First-principles data

TiIr3O8 (space group C2/m), +2.4% uniaxial strain along [010] / PBEsol / V/N 10.6 Å^3/atom
cadmium metastannate (CdSnO3) (space group Cm) / LDA / V/N 12.2 Å^3/atom
Fe2Ni (space group I4/mmm), Fmmm symmetry prior to relaxation / PBE / magnetization M 1.94 μ_B/atom
α-germanium telluride (space group R3m), (0001) biaxial strain, ε = -2% / PBEsol / V/N 25.4 Å^3/atom; vs measured: unstrained GeTe (Fm-3m): volume = 26.81 Å³/atom (diffraction)
MoW3 (space group Fm-3m) / LDA (VWN) (remark: doubtful) / average Fermi velocity 5.252 10⁵ m/s
CdZnO2 (space group P3m1) / PBEsol / bulk modulus B 117 GPa
AlB5As6 (space group Amm2) / PBE+D3(BJ) / V/N 18.6 Å^3/atom
WC-type niobium nitride (space group P-6m2), +1% equibiaxial strain in (0001), other strain components zero / LDA+SOC / average DOS within approximately ±0.2 eV of the Fermi level 0.126 states/eV per atom